First-principles data

Compound, Space group, Case, Method, Remark, Result, experimental value
silver(II) fluoride, No. 225, -, PET-MAD-S 1.6 (machine-learned potential), doubtful: it includes the strain energy of another functional's geometry, E − E(Pbca) 129.8 meV/atom, -
GaTaC2, P63mc, -, PET-OMat-S+D3(BJ) (machine-learned potential), without LO-TO splitting, highest optical phonon frequency at Γ 798 cm⁻¹, -
ZnSiN2, P3m1, -, GGA-PBEsol, -, bulk modulus B0 185 GPa, -
HfGe2SiO8, P3m1, -, DFT-LDA, doubtful: it includes the strain energy of another functional's geometry, E_form -2.45 eV per atom, -
InGa3Se3S, No. 156, -, SevenNet-l3i5+D3(BJ) (machine-learned potential), -, atomic volume 25.0 Å³/atom, -
Ga4SeS3, No. 156, "(0001) biaxial strain, ε = +1.5%", PBE+D3(BJ), -, me* 0.17 m_0, -
tin carbide, No. 186, "+3% [1-100] uniaxial strain, lateral dimensions fixed", WC, -, me* 0.07 m_0, -
clinopyroxene CaCoSi2O6, -, "ε_[010] = -1%, uniaxial", rigid-ion Morse (force field), -, atomic volume 11.2 Å³/atom, unstrained CaCoSi2O6 (C2/c): volume = 11.09 Å³/atom (diffraction)
BaHfO2S, No. 123, -, GGA-PBEsol, -, E_form -2.75 eV per atom, -
CaHfPd4P4, C2/m, -, GGA-PBE, -, a 10.90 angstrom; b-axis lattice constant 4.011 angstrom; length of lattice vector c 8.309 angstrom; mass density 7.551 g/cm^3; mean NN distance 2.411 angstrom; angle β between the conventional lattice vectors a and c 111.6 °, -
TiMo3CN3, No. 156, "(0001) biaxial strain, ε = +0.8%", vdW-DF-cx, -, atomic volume 10.1 Å³/atom, -
cubic gallium phosphide, -, -, GGA-PBE, -, arithmetic mean of the Voigt and Reuss shear moduli 51.30 GPa; VRH-averaged elastic modulus E 125.7 GPa; single-crystal elastic constant C11 124.8 GPa; single-crystal elastic constant C12 52.04 GPa; single-crystal elastic constant C44 64.57 GPa, "shear modulus = 55.3 GPa (isotropic average of measured elastic constants), Young's modulus = 140 GPa, C11 = 141.2 GPa (single crystal, 300 K), C12 = 62.5 GPa (cubic, single crystal), C44 = 70.5 GPa (single crystal, 298 K)"
In3P2As, Cc, +1% uniaxial strain along [001], GGA-PBEsol, -, atomic volume 26.3 Å³/atom, -
W4Se7Te, No. 8, "(100) biaxial strain, ε∥ = +2.4%, ε⊥ = 0", HSE06@PBE, -, calculated VBM–CBM gap 1.23 eV, -
NaMgP, P63mc, -, DFT-LDA, -, mass density 1.846 g/cm^3; mean NN distance 2.608 angstrom; a 4.239 angstrom; length of lattice vector c 9.047 angstrom; mean distance between the magnesium site and the 3 closest atoms 2.477 angstrom, -
cubic PbZrO3, Pm-3m, -, GGA-PBEsol, -, E_form -2.52 eV per atom, -
CaTiO3, Pm-3m, on the lattice of SrTiO3, GGA-PBEsol, -, lowest zone-center optical phonon frequency (negative if imaginary) -168.0 cm⁻¹, -
Mg3Mn, Pm-3m, -, GGA-PBEsol, -, magnetic moment per atom 0.88 μB per atom, -
W3S4Se2, -, "2D sheet, uniaxial Δa/a0 = -3%, with a the shortest lattice vector", PET-OMAD-S (machine-learned potential), -, strain energy 10.72 meV/atom; 2D uniaxial stress σ (positive in tension) -4.100 N/m, -
Hf2WN3, No. 71, at 12 gigapascals, PET-OMat-S (machine-learned potential), -, atomic volume 10.8 Å³/atom, -
CaCd2As2, No. 164, "(0001) biaxial strain, ε = +1.5%", PBE0, -, calculated Eg^dir 1.374 eV, -
MgCdZn2O4, No. 156, "(11-20) biaxial strain, ε = +1.5%", GGA-PBE, -, out-of-plane strain ε⊥ for the (11-20) orientation -1.491 %, -
FeCoPtNi, No. 25, "ε_[010] = -1.6%, uniaxial", GGA-PBEsol, -, "near-Fermi-level density of states (DOS, window half-width ≈ 0.2 eV) 1.025 states/eV per atom; mean Fermi velocity ⟨vF⟩ 2.774 10⁵ m/s; spin polarization near EF -59.27 %; highest spin magnetic moment among all atomic sites 2.742 Bohr magnetons; strain energy 1.082 meV/atom; axial stress under uniaxial loading (tensile positive) -1.694 GPa", -
alpha-Si3N4, P31c, "+2.4% biaxial strain in the (10-10) plane, other dimensions held", GGA-PBE, -, me* 0.39 m_0, "Si3N4 (amorphous): electron mass = 0.5 m_e (film, approximate value)"
Ga4SbP3As2, No. 8, "(001) biaxial strain, ε = +1%", SevenNet-0 (machine-learned potential), doubtful: it relaxed to a cell whose proportions differ from the given one's by over 8%, strain energy 1.183 meV/atom; average of the two in-plane principal stresses (tension taken as positive) 0.817 GPa, -
sodium triselenide, No. 36, -, PET-OMat-S (machine-learned potential), -, E_form -0.66 eV per atom, -
stishovite (silica), No. 136, -, PET-MAD-S 1.6 (machine-learned potential), -, atomic volume 7.8 Å³/atom, "volume = 7.77 Å³/atom (300 K, diffraction)"
CaCO3, Pnma, -, r²SCAN, -, calculated VBM–CBM gap 5.37 eV, -
Mo4Re, C2/m, -0.5% biaxial strain in the (001) plane, GGA-PBEsol, doubtful, strain energy 1.140 meV/atom, -
Hf4Co7Ge6, Im-3m, -1.5% biaxial strain in the (001) plane, GGA-PBE, -, "near-Fermi-level density of states (DOS, window half-width ≈ 0.4 eV) 0.475 states/eV per atom; strain energy 6.748 meV/atom; average of the two in-plane principal stresses (tension taken as positive) -5.133 GPa", -
MgZn3O4, Cm, -1.5% biaxial strain in the (100) plane, GGA-PBE, -, longest O bond length in the first coordination shell 2.006 angstrom; out-of-plane strain ε⊥ for the (100) orientation 1.382 %, -
2H-copper gallium oxide, No. 194, "(0001) biaxial strain, ε∥ = +1.6%, ε⊥ = 0", GGA-PBE, -, mean NN distance 1.921 angstrom; smallest first-neighbour distance of gallium 2.041 angstrom; longest Ga bond length in the first coordination shell 2.041 angstrom, -